Simulation summary

## Ni7Ge2Si2 (space group P3m1), external pressure of 4 GPa
PBEsol results
electronic density of states near the Fermi level (within about 0.4 eV): 0.499 states/eV per atom

## V4GaSe8 (space group F-43m), lattice parameters set to V4GaS8 values
SCAN results
electronic density of states near the Fermi level (within about 0.4 eV): 0.630 states/eV per atom

## PtNi3Ge4 (space group Pmc21), +4.5% uniaxial strain along [100]
r2SCAN results
electronic density of states near the Fermi level (within about 0.4 eV): 0.309 states/eV per atom
uniaxial stress (+ tensile, − compressive): 5.117 GPa

## Co3NiSi8 (space group Cmmm), +2% uniaxial strain along [100]
PBEsol results
electronic density of states near the Fermi level (within about 0.4 eV): 0.283 states/eV per atom

## Zr5CuPb3 (space group P63/mcm), +1% equibiaxial strain in (0001)
r²SCAN+SOC results
electronic density of states near the Fermi level (within about 0.4 eV): 0.741 states/eV per atom

## ordered YCo4Ga0.5Al0.5 (space group Cmmm)
r2SCAN results
electronic density of states near the Fermi level (within about 0.4 eV): 0.878 states/eV per atom
spin polarization ratio near the Fermi energy: -44.35 %
maximum atom-resolved spin moment: 1.748 μ_B

## LiMnAs (space group P4/nmm), +0.5% equibiaxial strain in (001)
LDA results
electronic density of states near the Fermi level (within about 0.4 eV): 0.336 states/eV per atom
maximum atom-resolved spin moment: 3.229 μ_B
experiment: unstrained LiMnAs (tetragonal, antiferromagnetic, P4/nmm): ordered moment = 3.72 μB (for Mn, 1.6 K, neutron powder diffraction)

## Sn5CuO6 (space group Pm)
r²SCAN+D3(BJ) results
electronic density of states near the Fermi level (within about 0.4 eV): 0.169 states/eV per atom